DFT results

Within DFT (PBE), the (100) surface plane of ordered CdS0.2Se0.8 (space group Imm2, No. 44) (8.7 Å thick layer) is found to have an E_vac − E_CBM of 4.37 eV.
Within DFT (PBEsol), a neutral vacancy on the Cs sublattice (V_Cs) (site 2 of 2) in Cs3HF2 (space group Immm, No. 71) (30-atom supercell, elemental reference states) is found to have an E_f of 2.77 eV.
Within DFT (PBEsol), the (010) surface plane of ZnAsS (space group Pnma, No. 62) (3.7 Å thick layer) is found to have an E_vac − E_CBM of 3.94 eV.
M'-type YTaO4 was studied in DFT (PBE), where its average volume per atom equals 12.6 Å3/atom. Experimentally, it has a volume of 12.25 Å³/atom (diffraction).